DFT results

bcc indium, (111) facet, 4.3 Å thick film by r2SCAN meta-GGA → work function 4.0 eV [observed: In (I4/mmm): work function 4.09 eV (polycrystal, photoelectric effect)]
orthorhombic GaIn2N2As [No. 44], (010) facet, 7.5 Å thick film by DFT-LDA → work function 4.5 eV
marcasite iron ditelluride [No. 58], (010) facet, 15.6 Å thick film by DFT (PBE) (remark: doubtful) → work function 4.7 eV
monoclinic NiPtGeSi [No. 11], (010) facet, 3.6 Å thick film by r2SCAN meta-GGA → work function 4.7 eV
orthorhombic Mo3WC4 [No. 44], (100) facet, 4.3 Å thick film by DFT (PBEsol) → work function 4.4 eV
monoclinic tantalum diarsenide (TaAs2) [No. 12], (001) facet, 13.5 Å thick film by RPBE → work function 4.8 eV
Sb2Se2Te, arsenic at the tellurium position in a sheet, dopant: As, 25% by DFT (PBE) → work function 5.4 eV
monoclinic W3NbS8 [No. 8], 2D sheet, 1 monolayer by DFT-LDA → work function 6.1 eV
W2Mo [P-3m1], (10-10) surface, 3.9 Å film by DFT (PBE) → work function 3.8 eV
tetragonal AgCeSb2 [No. 129], (100) facet, 4.4 Å thick film by DFT (PBEsol) → work function 4.1 eV
SnHfS2SeTe, 2D sheet by HSE03 (remark: doubtful) → work function 5.3 eV
merenskyite (palladium ditelluride), (10-10) facet, 10.6 Å thick film by rev-vdW-DF2 → work function 5.1 eV
Bi2Sb2S3Te3, Hf substituting for Sb (site 1 of 2) in a sheet, 1 in 4 by HSE06 hybrid DFT (remark: doubtful) → work function 4.5 eV
2H-niobium disulfide, 2D sheet, thickness of 2 layers by PBE+D3(BJ) → work function 6.1 eV
tetragonal VTaC2 [No. 123], (110) facet, 8.6 Å thick film by r2SCAN meta-GGA → work function 3.8 eV
orthorhombic Pd2GeSi [No. 31], (100) facet, 3.5 Å thick film by DFT (PBE) → work function 4.6 eV
hexagonal MgLi5 [No. 187], (11-20) facet, 9.2 Å thick film by DFT (PBEsol) → work function 3.0 eV
monoclinic TiZr2Hf3N6 [No. 12], (100) facet, 4.7 Å thick film by r2SCAN meta-GGA → work function 3.3 eV
AuGa, (001) film, about 9 Å thick, with Zn for the outermost Ga by DFT (PBEsol) → work function 4.3 eV
trigonal SnZnCdNi [No. 156], (11-20) facet, 6.3 Å thick film by DFT (PBEsol) → work function 4.4 eV
rhombohedral Si2CGe [No. 160], (11-20) facet, 5.0 Å thick film by DFT (PBEsol) → work function 4.9 eV
tetragonal AlCuNi [No. 107], (110) facet, 8.2 Å thick film by DFT-LDA → work function 4.9 eV
rhombohedral CuPt [No. 166], (10-11) facet, 9.2 Å thick film by r2SCAN meta-GGA → work function 5.2 eV
orthorhombic InNi2Sb [No. 31], (100) facet, 3.8 Å thick film by r2SCAN meta-GGA → work function 4.4 eV
hexagonal NbSiC2 [No. 186], (10-10) facet, 8.2 Å thick film by DFT (PBE) → work function 3.5 eV
bct Sn [I4/mmm], (110) surface, 10.0 Å film by DFT-LDA → work function 4.4 eV [observed: Sn (I41/amd): work function 4.42 eV]
monoclinic Mo2W5 [No. 12], (001) facet, 10.5 Å thick film by optB88-vdW → work function 3.6 eV
orthorhombic WCrB2 [No. 38], (010) facet, 9.1 Å thick film by rVV10 (remark: doubtful) → work function 5.0 eV
orthorhombic BiGaNi2 [No. 26], (010) facet, 6.0 Å thick film by DFT (PBEsol) → work function 3.9 eV
Ge2SSe, phosphorus at the sulfur position in a sheet, -1.2% in-plane biaxial strain, 12.5% P doping by DFT (PBE) → work function 4.8 eV
Nb3CN2 [Immm], (010) surface, 8.8 Å film by DFT (PBEsol) → work function 3.4 eV
orthorhombic antimony telluride (Sb2Te3) [No. 71], (010) facet, 9.4 Å thick film by PBE+D3(BJ) → work function 4.2 eV [observed: Sb2Te3 (R-3m): work function 4.45 eV (bulk material)]